Formula  Symmetry  Case  Theory  Remark  V/N [Å³ per atom]  measured
rhombohedral SrCaO2 (strontium calcium oxide)  #166  at 4 gigapascals  DFT-PBE  -  15.2  -
zinc-blende SnGe  -  -  PET-OMAD-S (machine-learned potential)  -  28.5  -
monoclinic La2LuAlO6 (lanthanum lutetium aluminum oxide)  #12  ε_[001] = +1.6%, uniaxial  MACE-MPA-0+D3(BJ) (machine-learned potential)  -  12.6  -
LaGdO3  P3m1  -1% biaxial strain in the (0001) plane  DFT-PBE  -  15.4  -
tetragonal LaGaGe (lanthanum gallium germanide)  #109  -  DFT-PBEsol  -  22.5  -
cubic intermetallic CuLi2Sn  #225  -  DFT-PBE  -  15.8  CuLi2Sn (F-43m): volume = 15.49 Å³/atom (diffraction)
rutile nickel fluoride  -  -  DFT-PBEsol  -  10.9  volume = 11.12 Å³/atom (diffraction)
rhombohedral intermetallic Au4InBi  #146  -  PET-OMat-S (machine-learned potential)  -  21.3  -
tetragonal BaCaF4 (barium calcium fluoride)  #123  +3% (001) biaxial strain  DFT (LDA)  -  15.9  -
tetragonal LiNd2AgSb4 (lithium neodymium silver antimonide)  #115  -  PET-OMat-S (machine-learned potential)  -  25.8  -
monoclinic SnSiO4  #7  +2% (001) biaxial strain  DFT (LDA)  -  15.7  -
NaCl-type iron mononitride  -  -  SevenNet-l3i5 (machine-learned potential)  not the ground state  8.5  FeN (F-43m): volume = 9.99 Å³/atom (diffraction)
monoclinic CdGeSi2O7  #5  -  SevenNet-0 (machine-learned potential)  -  11.3  -
rhombohedral intermetallic MnCoNi6  #166  -  SCAN  -  10.9  -
rhombohedral intermetallic Nb2WMo2  #166  -3% (0001) biaxial strain  DFT-PBEsol  -  15.8  -
cubic KCu3MnS4 (potassium copper manganese sulfide)  #215  -  MACE-MPA-0 (machine-learned potential)  -  21.2  -